First-principles data

| compound | symmetry | system | experiment | method | remark | result |
|---|---|---|---|---|---|---|
| InGa2As2Sb | I-4m2, No. 119 | Si at the Ga position, 1 of 10 replaced | - | HSE06 | - | theoretical widest gap near the Fermi level 0.248 eV; theoretical gap between filled and empty levels 0.000 eV |
| Nb2Sn | I4/mmm | (001) surface, 18.1 Å film | - | r2SCAN | - | mean distance to the nearest neighbour 2.867 Å; distance between the film's outermost nuclei 16.23 Å; shortest distance between two atoms 2.805 Å |
| intermetallic Ba3Mg2Zn | P4/mmm, No. 123 | - | - | MACE-MPA-0 (machine-learned potential) | - | lowest optical phonon at the zone centre (negative if imaginary) 47.36 cm⁻¹ |
| Pb7S3Se4 | C2/m | Br substituting for S (site 1 of 2), 1 in 9 | - | HSE06 | - | theoretical gap between filled and empty levels 0.000 eV |
| intermetallic Ti3IrCo2 | P4/mmm, No. 123 | - | - | HSE06 | - | magnetic moment 0.42 μB/atom |
| Sb8Te3 | C2/m, No. 12 | I at the Te position (6-fold site), 1 of 9 replaced | - | r2SCAN+D3(BJ) | - | density of states within about 0.4 eV of the Fermi level 0.314 states/eV per atom |
| Zr4TiNbN6 | P3m1 | O substituting for N (site 2 of 6), 1 in 24 | - | PBEsol | doubtful: the cell isn't fully relaxed | substitution energy -1.40 eV |
| InGaBP3 | Cm | - | - | r2SCAN+D3(BJ)-ATM | - | theoretical widest gap near the Fermi level 0.744 eV; theoretical gap between filled and empty levels 0.744 eV |
| K2MnH6 (potassium manganese hydride) | Fm-3m, No. 225 | Bi at the Mn position, 1 of 4 replaced | - | DD-RSH-CAM | - | theoretical gap between filled and empty levels 1.760 eV; largest spin moment on one atom 3.062 μB |
| intermetallic TiPd2Zn | I4/mmm, No. 139 | vanadium at the Ti position, 1 of 8 replaced | - | optPBE-vdW | doubtful: the average over energy may be far from the value at the Fermi level itself, and can even change the other way | density of states within about 0.4 eV of the Fermi level 0.723 states/eV per atom |
| Pb4SnS5 (lead tin sulfide) | C2/m, No. 12 | neutral S self-interstitial, periodic cell with 30 atoms | undoped Pb0.8Sn0.2S (alloy, Pnma): band gap 1.22 eV (295 K, diffuse reflectance) | LAK | - | theoretical widest gap near the Fermi level 1.058 eV; theoretical gap between filled and empty levels 1.058 eV |
| intermetallic Sc2Cu4Al5Ga | Cmmm, No. 65 | - | - | PET-OMat-S (machine-learned potential) | - | volume 15.9 Å³/atom |
| SrCuP (strontium copper phosphide) | P-6m2, No. 187 | (11-20) surface, film 18.2 angstroms in thickness | - | PBEsol | - | work function 3.12 eV |
| CaMgAgGa | F-43m | (110) surface, 4.9 Å film | - | HSE06 | - | theoretical band gap 0.00 eV |
| MoO3-II | P21/m | Lu substituting for Mo, 1 in 8 | - | r2SCAN+rVV10 | - | lattice constant a 3.936 Å; lattice constant b 3.683 Å; lattice constant c 6.865 Å; mean distance from the doped site to its 4 nearest neighbours 2.172 Å; change in volume per atom -1.171 % |
| orthorhombic CaGe2O5 | - | - | - | B3PW91 | - | theoretical widest gap near the Fermi level 5.111 eV; theoretical gap between filled and empty levels 5.111 eV |